First-principles data

titanium trisulphide (TiS3) [P2_1/m] (at the r2SCAN+rVV10 geometry) was studied in HSE06 with spin-orbit coupling, where its calculated electronic band gap equals 1.08 eV. In experiments on it, the band gap is 1.3 eV.
Within SCAN, hcp elemental cadmium [P6_3/mmc] is found to have an a of 2.935 Å and a lattice constant c of 5.751 Å. As measured, it has a = 2.979, c = 5.616 Å (hcp, 293 K).
Ga3Sc5 [P6_3/mcm] was studied in revPBE, where its net spin moment equals 0.00 μ_B/atom.
orthorhombic dinickel silicide was studied in RPBE, where its shear modulus (isotropic average) equals 57.9 GPa, its Young's modulus of a randomly oriented polycrystal equals 157 GPa, its isotropic transverse contraction ratio equals 0.353, its second-order elastic constant C11 equals 193 GPa, its second-order elastic constant C12 equals 139 GPa and its second-order elastic constant C13 equals 134 GPa. Measurements on Ni2Si (Pnma) find a Young's modulus of 160.88 GPa.
Within HSE06, β-ruthenium tetraphosphide [P-1] (with r2SCAN cell and atomic positions) is found to have a calculated electronic band gap of 1.92 eV. Experiment gives it a band gap of 0.64 eV (h, triclinic, powder, 400 to 550 K, thermal gap, twice the resistivity activation energy, resistivity vs temperature).
Within r2SCAN0, β-dimagnesium silicide is found to have a Debye temp. of 610 K. As measured, it has a Debye temperature of 398 K.
Within HSE06+D3, silver metaniobate (AgNbO3) [Pbcm] is found to have a calculated electronic band gap of 3.16 eV. Experimentally, it has a band gap of 2.8 eV (polycrystal, UV-vis absorption).
Within r2SCAN+rVV10, magnesite (magnesium carbonate) [R-3c] is found to have a cohesion energy of 5.87 eV atom⁻¹. In the lab, MgCO3 (R-3c) shows a cohesive energy of 2725 kJ/mol, or 5.649 eV per atom (standard enthalpy of atomization).
Within B3LYP, Bi3FeMo2O12 [C2/c] (remark: of the electrons alone, at long wavelengths) is found to have an index of refraction of 2.22 and a Δn of 0.113.
Within HSE06, 2H-tungsten(IV) selenide (remark: the highest of several in any direction) is found to have a wavenumber of the LO mode at the zone centre of 319 1/cm.
LB4 (Li2B4O7) [I4_1cd] was studied in optB86b-vdW, where its shear modulus (isotropic average) equals 44.5 GPa, its Young's modulus of a randomly oriented polycrystal equals 98.3 GPa, its isotropic transverse contraction ratio equals 0.105, its second-order elastic constant C11 equals 131 GPa, its second-order elastic constant C12 equals -4.6 GPa and its second-order elastic constant C13 equals 24.9 GPa. Experimentally, it has a C11 of 126.7 GPa (single crystal), a C12 of 1.5 GPa (tetragonal) and a C13 of 30 GPa (single crystal).
Within HSE06, aluminium nitride (AlN) is found to have a shear modulus (isotropic average) of 131 GPa, a Young's modulus of a randomly oriented polycrystal of 326 GPa, an isotropic transverse contraction ratio of 0.244, a second-order elastic constant C11 of 408 GPa, a second-order elastic constant C12 of 141 GPa and a second-order elastic constant C13 of 110 GPa. Measurements on it find a shear modulus of 127 GPa (ceramic, hot pressed, 1% porosity), a Young's modulus of 345 GPa (298 K), a Poisson's ratio of 0.237 (isotropic average of measured elastic constants), a C11 of 410 GPa (wurtzite, 300 K), a C12 of 140 GPa (wurtzite, 300 K) and a C13 of 100 GPa.
Within HSE06, YAH (yttrium monoaluminate) is found to have a calculated smallest direct gap of 5.71 eV.
Within HSEsol, crocoite (lead(II) chromate) is found to have a shear modulus (isotropic average) of 21.5 GPa, a Young's modulus of a randomly oriented polycrystal of 55.7 GPa, an isotropic transverse contraction ratio of 0.293, a second-order elastic constant C11 of 106 GPa, a second-order elastic constant C12 of 16.7 GPa and a second-order elastic constant C13 of 29.5 GPa.
Within optB88-vdW, alpha-caesium chloride (remark: without LO-TO splitting) is found to have a highest phonon wavenumber at q = 0 (without LO–TO splitting) of 102 1/cm. Measurements on CsCl (Pm-3m) find a highest zone-centre phonon of 101 cm⁻¹ (film, far-infrared transmission).
Within PBE, ZnEuGeS4 [Fddd] (remark: in its own antiferromagnetic order) is found to have a net spin moment of 0.00 μ_B/atom.
Co2Sr2O5 [Ima2] was studied in HSE06, where its heat of formation equals -2.06 eV atom⁻¹.
Within r2SCAN0, Sn3NaK3Se8 [P4/nbm] is found to have an a of 8.219 Å and a lattice constant c of 13.742 Å.
spinel iron thiochromite was studied in B3LYP, where its calculated electronic band gap equals 2.15 eV.
β-manganous sulfide [F-43m] was studied in MS2, where its m_spin(Mn) equals 4.07 Bohr magnetons. Experimentally, MnS (F-43m) has an ordered moment of 5 μB (β, zinc blende, for Mn).
NaCl-type rubidium iodide (at the r2SCAN+rVV10 geometry) was studied in r2SCAN with spin-orbit coupling, by independent particles and with the shift to HSE06's gap, at long wavelengths, where its index of refraction equals 1.70 and its Δn equals 0.000. Experiment gives RbI (Fm-3m) a refractive index of 1.65 (rocksalt, single crystal).
Within BLYP, CsCl-type thallium monochloride is found to have a volume per atom of 32.4 Å³/atom. In the lab, TlCl (Pm-3m) shows a volume of 29.68 Å³/atom (diffraction).
skutterudite Os4CeP12 was studied in optB88-vdW, where its volume per atom equals 15.9 Å³/atom.
K3Nb2AsSe11 [Cc] was studied in PBE, where its a equals 15.226 Å, its b lattice parameter equals 13.482 Å, its lattice constant c equals 10.042 Å and its lattice angle β equals 98.87 °.